Simulation summary

With HSE06+D3, we obtain for HfSeS in P21/m a calculated direct gap Eg^dir of 1.35 eV, a density of 7.09 g/cm3 and a decomposition energy (negative if stable) of 4 meV/atom.
Calculations on Li4NiSi2O7 in Cc with r2SCAN+U yield a calculated direct gap Eg^dir of 3.52 eV.
As measured, MgO3Zn2 (alloy, P63mc) has a band gap of 3.99 eV (film, optical transmission). Calculations on MgO3Zn2 in #36 with HSE06 yield a calculated direct gap Eg^dir of 3.43 eV.
Calculations on K2Ni3Se4 in Fddd with HSE06 yield a calculated direct gap Eg^dir of 1.86 eV.
With HSE06, we obtain for spinel CrGeLiO4 in #74 a calculated direct gap Eg^dir of 4.95 eV and a calculated electronic band gap Eg with SOC included of 4.47 eV.
Calculations on Ca2PbSnTe4 in #166 with HSE06 yield a calculated direct gap Eg^dir of 1.73 eV.
Calculations on Mg4S6Si in #9 with HSE06 yield a calculated direct gap Eg^dir of 3.82 eV, a density of 2.22 g/cm3 and a decomposition energy (negative if stable) of 38 meV/atom.
Experimentally, Li2CdSnS4 (Pmn21) has an optical gap of 3.26 eV (diffuse-reflectance spectroscopy). Calculations on Li2CdSnS4 in I-4 with HSE06 yield a calculated direct gap Eg^dir of 3.20 eV.
With r2SCANh, we obtain for HgSe3Zn2 in #9 a calculated direct gap Eg^dir of 1.42 eV, a calculated electronic band gap Eg with SOC included of 1.30 eV, a density of 6.38 g/cm3 and a decomposition energy (negative if stable) of 8 meV/atom.
Calculations on BaMgO5Y2 in #71 with HSE06 yield a calculated direct gap Eg^dir of 4.49 eV, a calculated electronic band gap Eg with SOC included of 4.49 eV, a density of 5.66 g/cm3 and a decomposition energy (negative if stable) of 28 meV/atom.
Measurements on Ag2MoO4 (Fd-3m) find an optical gap of 3.38 eV (the highest of five samples, the lowest being 3.30 eV, at an unstated temperature, by diffuse reflectance, on a powder). Calculations on Ag2MoO4 in Fd-3m with r²SCAN yield a calculated direct gap Eg^dir of 2.42 eV.
With HSE06, we obtain for Cl4CuGa in #112 a calculated direct gap Eg^dir of 3.86 eV.
Calculations on In2O5Sn in #141 with HSE06 yield a calculated direct gap Eg^dir of 2.31 eV.
Measurements on BaCeO3 (Pnma) find an optical gap of 3.1 eV (powder, onset of absorption edge, air-annealed, optical transmission). Calculations on BaCeO3 in Pnma with HSE06 yield a calculated direct gap Eg^dir of 4.13 eV.
With HSE06, we obtain for AlAu2BS4 in #82 a calculated direct gap Eg^dir of 2.20 eV.
With HSE06, we obtain for Ga2GeTe in #115 a calculated direct gap Eg^dir of 1.19 eV.
With r2SCANh, we obtain for GeO8Zr3 in #121 a calculated direct gap Eg^dir of 5.72 eV, a density of 6.02 g/cm3 and a decomposition energy (negative if stable) of 3 meV/atom.
With HSE06, we obtain for BaOTeZn in #63 a calculated direct gap Eg^dir of 2.54 eV.
With HSE06, we obtain for Ni6O7 in #1 a calculated direct gap Eg^dir of 1.93 eV, a density of 6.25 g/cm3 and a decomposition energy (negative if stable) of 103 meV/atom.
Calculations on Al2CTe in #122 with HSE06 yield a calculated direct gap Eg^dir of 1.40 eV.
Calculations on MoO7P2 in #5 with r2SCAN+U yield a calculated direct gap Eg^dir of 1.68 eV and a calculated electronic band gap Eg with SOC included of 1.51 eV.
Calculations on LaO2Rb in #166 with HSE06 yield a calculated direct gap Eg^dir of 4.86 eV and a calculated electronic band gap Eg with SOC included of 4.76 eV.
Calculations on spinel MnSc2Se4 with HSE06 yield a calculated direct gap Eg^dir of 1.89 eV.
With HSE06, we obtain for BCd2CuO4 in #121 a calculated direct gap Eg^dir of 1.36 eV, a density of 6.39 g/cm3 and a decomposition energy (negative if stable) of 154 meV/atom.
With HSE06, we obtain for CaN3Re in #15 a calculated direct gap Eg^dir of 2.95 eV.
Calculations on zinc-blende CaTe with HSE06 yield a calculated direct gap Eg^dir of 3.91 eV.
In experiments on MgO3Sn (phase not stated), the optical gap is 3.38 eV (film, direct allowed, spray-deposited from 1:1 Mg:Sn solution, annealed at 500 C, Tauc plot). Calculations on ilmenite-type MgO3Sn with HSE06 yield a calculated direct gap Eg^dir of 4.73 eV and a calculated electronic band gap Eg with SOC included of 4.51 eV.
Experimentally, O3RbV (Pbcm) has a band gap of 3.1 eV (powder, 295 K, diffuse reflectance). Calculations on O3RbV in #57 with HSE06 yield a calculated direct gap Eg^dir of 4.72 eV and a calculated electronic band gap Eg with SOC included of 4.69 eV.
Experiment gives KSbP2S6 (P21) an optical gap of 2.9 eV (give or take 0.1, at room temperature, by diffuse reflectance, on a powder). Calculations on KSbP2S6 in P21 with HSE06 yield a calculated direct gap Eg^dir of 3.11 eV.
Calculations on Li3FeV4O12 in P1 with r2SCAN+U yield a calculated direct gap Eg^dir of 0.98 eV.
Calculations on SbSe6Te2 in #2 with r2SCAN+rVV10 yield a calculated direct gap Eg^dir of 0.92 eV.
With HSE06, we obtain for Ag3Cl7Pb2 in #36 a calculated direct gap Eg^dir of 3.68 eV.